Simulation summary

Formula  Space group  System  Method  Remark  Highest-frequency Γ mode without LO–TO splitting [cm⁻¹]  measured
PbTiO3  Amm2  on the lattice of PbZrO3  PBE  without LO-TO splitting  625  unstrained PbTiO3 (tetragonal, P4mm): highest zone-centre phonon 794 cm⁻¹ (single crystal, A1(LO3) mode, Raman)
AlGaSc2N4  Cm, no. 8  -  PET-OMat-S (machine-learned potential)  without LO-TO splitting  674  -
antifluorite Na2O  -  -  PBE  without LO-TO splitting  268  -
half-Heusler LuNiBi  F-43m  -  r2SCAN  without LO-TO splitting  178  -
HfSrS3  P3m1, no. 156  -  PBE  without LO-TO splitting  348  -
RuMn  Pm-3m, no. 221  -  PBEsol  without LO-TO splitting  232  -
zinc blende HgSe  F-43m, no. 216  -1.2% biaxial strain in the (001) plane  PET-OMat-S (machine-learned potential)  without LO-TO splitting  119  unstrained HgSe (F-43m): highest zone-centre phonon 133 cm⁻¹ (90 K, Raman scattering)
ScSe  Fm-3m, no. 225  on the lattice of ScS  PBEsol  without LO-TO splitting  324  -
Nb3TaN4  P-6m2, no. 187  -  PET-OMAD-S (machine-learned potential)  without LO-TO splitting  576  -
AlGa3P2As2  Cm, no. 8  +1.5% uniaxial strain along [001], other dimensions held  PBE  without LO-TO splitting  410  -
Sn2GeSi  P-4m2, no. 115  +0.5% biaxial strain in the (001) plane  PBEsol  without LO-TO splitting  329  -
Ga2Y  P6/mmm, no. 191  +1.5% uniaxial strain along [0001]  LDA  without LO-TO splitting  287  -
MoAl3  I4/mmm  -  PBEsol  without LO-TO splitting  380  -
B2 AlPd  Pm-3m, no. 221  -  MACE-MPA-0 (machine-learned potential)  without LO-TO splitting  210  -
TiSiO4  P-6m2, no. 187  -  LDA  without LO-TO splitting  1205  -
CuAu-ordered Ga2AsSb  -  +2.4% biaxial strain in the (001) plane  MACE-MPA-0 (machine-learned potential)  without LO-TO splitting  218  -
GeSi11  Pmm2, no. 25  +1% uniaxial strain along [010]  Tersoff (force field)  without LO-TO splitting  530  -
SnAuCdLi  F-43m, no. 216  -  PBEsol  without LO-TO splitting  257  -
ZrSe2  -  two-dimensional (2D) nanosheet, +3% uniaxial strain in its plane, at right angles to a shortest lattice vector  GFN1-xTB (tight binding)  without LO-TO splitting  201  -
In2SeS  Pmn21, no. 31  -  PBE  without LO-TO splitting  291  -
h-ScN  P63/mmc, no. 194  -  PBE  without LO-TO splitting  497  ScN (Fm-3m): highest zone-centre phonon 340.7 cm⁻¹ (film, spectroscopic ellipsometry)
ZnHgBa2O4  P4/mmm, no. 123  -2% biaxial strain in the (001) plane  PBE  without LO-TO splitting  586  -
Pd2BaSb2  P4/mmm, no. 123  -  rev-vdW-DF2  without LO-TO splitting  175  -
ReO3-type WO3  -  -  PBE  without LO-TO splitting  561  -